Simulation summary

PET-OMAD-S (machine-learned potential) gives B1 LiCl an atomic volume of 16 Å³/atom. As measured, LiCl (Fm-3m) has a volume of 17.00 Å³/atom (diffraction). DFT (PBEsol) predicts that RhCo (space group P-6m2) (biaxially strained by +0.5% in the (11-20) plane) has a strain perpendicular to the (11-20) plane of -0.327 %. revPBE predicts that Li4NbCu3O8 (space group C2/m) (remark: doubtful) has a formation energy of -1.5 eV atom⁻¹. PET-OMat-S (machine-learned potential) gives GaAl6As5Sb2 (space group R3m) a formation energy of -0.3 eV atom⁻¹. DFT (r2SCAN) predicts that zinc blende HgSe (biaxially strained by +1.2% in the (001) plane) has an atomic volume of 30 Å³/atom. Experiment gives unstrained HgSe (F-43m) a volume of 28.07 Å³/atom (diffraction). SevenNet-0 (machine-learned potential) predicts that CaMgTi2O6 (space group Imm2) (remark: without LO-TO splitting) has a highest-frequency Γ mode without LO–TO splitting of 770 cm⁻¹. DFT (PBE) gives Cu3Sn (space group P6_3/mmc) a density of states N(E) averaged over approximately E_F ± 0.2 eV of 0.270 states/eV per atom. DFT (r2SCAN) gives Nb3MoO8 (space group Cmmm) (biaxially strained by -2% in the (100) plane) a density of states N(E) averaged over approximately E_F ± 0.4 eV of 0.256 states/eV per atom, a spin polarisation in the vicinity of the Fermi level of -23.42 %, a maximum atom-resolved spin moment of 1.930 μ_B, a total energy per atom referenced to zero strain of 19.35 meV atom⁻¹ and an average in-plane normal stress (+ tensile, − compressive) of -13.23 GPa.